Calculated properties

Ta2W9Mo (space group P-3m1) was studied in r²SCAN, where its DOS within ~0.4 eV of E$_F$ equals 0.364 states/eV per atom.

Nb$_{15}$Co (space group Cmmm, orthorhombic) (-1.6% uniaxial deformation along [010]) was studied in HSE06, where its calculated E$_g$ equals 0.00 eV.

Within AM05+SOC, UWB$_4$ (space group Cmmm, orthorhombic) ((001) in-plane biaxial strain of +1%) is found to have a DOS within ~0.4 eV of E$_F$ of 0.811 states/eV per atom and a max. abs. orbital moment on a single atom of 0.429 Bohr magnetons.

ordered InSn$_{0.5}$Ge$_{0.5}$Te$_2$ (space group P2/m, monoclinic) was studied in SOGGA, where its DOS within ~0.2 eV of E$_F$ equals 0.417 states/eV per atom.

Within GAM, Mg$_5$PdIn (space group P4/mmm, tetragonal) is found to have an enthalpy of formation of -0.04 eV atom⁻¹.

Within r²SCAN, BeSnPAs (space group I2$_1$2$_1$2$_1$, orthorhombic) is found to have a calculated E$_g$ of 0.89 eV.

Within BEEF-vdW, CuAgPO$_3$ (space group Pc, monoclinic) is found to have a hole eff. mass (directional harmonic avg.) of 1.976 m_e.

Be$_8$CoIrAl$_2$ (space group P$\bar{4}$m2, tetragonal) (at 6 gigapascals) was studied in HSE06, where its volume strain ε$_V$ equals -3.117 %.

PtNi$_3$S$_6$ (space group R3, rhombohedral) was studied in rVV10, where its mean atomic volume equals 16.2 Å³ per atom.

Cr$_3$Fe (space group Cmcm, orthorhombic) ((001) in-plane biaxial strain of -2.4%) was studied in PBEsol, where its magnetic moment equals 0.41 μ_B/atom.

Within SevenNet-l3i5 (machine-learned potential), CrMnPt$_4$Al$_2$ (space group P4/mmm, tetragonal) (remark: not the ground state) is found to have an elastic stiffness c44 of 67.96 GPa, a Poisson's ratio from the Hill-averaged bulk and shear moduli of 0.391, an isotropic aggregate V$_P$ of 4.306 km s⁻¹, an aggregate shear-wave velocity V$_S$ of 1.823 km s⁻¹ and a Debye temperature from elastic constants of 250.6 K.

RbZnCrF6 (space group P312) was studied in PBEsol, where its magnetic moment equals 0.33 μ_B/atom.

MnNiSn (space group P63/mmc) (on the lattice of MnNiGe) was studied in HISS, where its magnetic moment equals 1.33 μ_B/atom.

Within r²SCAN, CaTiPb2O6 (space group P4mm) is found to have a calculated E$_g$ of 0.94 eV.

Within rVV10, NbPt$_4$Se$_8$Te$_2$ (space group P3m1, trigonal) is found to have a bulk modulus B$_0$ of 47 GPa.

Within OFR2, ordered Cd$_{0.5}$Hg$_{0.25}$Zn$_{0.25}$Se (space group Imm2, orthorhombic) (remark: doubtful: it includes the strain energy of another functional's geometry) is found to have a total-energy difference E − E(ordered Amm2) of -1.917 meV/atom.

Lu (space group P63/mmc) (+1.5% uniaxial strain along [11-20]) was studied in HSE06, where its calculated E$_g$ equals 0.00 eV. As measured, unstrained Lu (P63/mmc) has a band gap of 0 eV (a metal, no gap).

Within BEEF-vdW, Ni$_3$Cd (space group I4/mmm, tetragonal) (moments aligned ferromagnetically) is found to have a magnetic moment of 0.22 μ_B/atom.

Y$_3$Rh$_2$NiIn$_3$ (space group P$\bar{6}$2m, hexagonal) was studied in PET-OMat-S (machine-learned potential), where its frequency of the lowest Γ-point optical mode (negative values denote imaginary frequencies) equals 75.33 cm⁻¹.

Within MACE-MPA-0 (machine-learned potential), AgIn3Sb2Se2 (space group P-4m2) is found to have a bulk modulus B$_0$ of 41 GPa.

Within r²SCAN, PbTi$_2$SnO$_6$ (space group Amm2, orthorhombic) (-1.5% uniaxial deformation along [100]) (remark: doubtful) is found to have a CBM effective mass of 1.30 m_e.

La$_5$ZnPb$_3$ (space group P6$_3$/mcm, hexagonal) ((0001) in-plane biaxial strain of +1.6%) was studied in r²SCAN, where its lattice parameter a equals 9.980 Å, its cell parameter along the c axis equals 6.882 Å, its ρ equals 7.729 g/cc, its average nearest-neighbor distance ⟨d$_{NN}$⟩ equals 3.288 Å, its minimum distance from Pb to its nearest neighbors equals 3.342 Å and its maximum first-shell Pb–neighbour separation r$_{max}$ equals 3.608 Å.

Within HSE06, Cu$_4$LiAl (space group C2/m, monoclinic) is found to have an enthalpy of formation of -0.13 eV atom⁻¹.

Within r²SCAN, WNi$_5$PtCu$_5$ (space group Cm, monoclinic) (at 10 gigapascals) is found to have a maximum first-shell Pt–neighbour separation r$_{max}$ of 2.601 Å and a volume strain ε$_V$ of -4.225 %.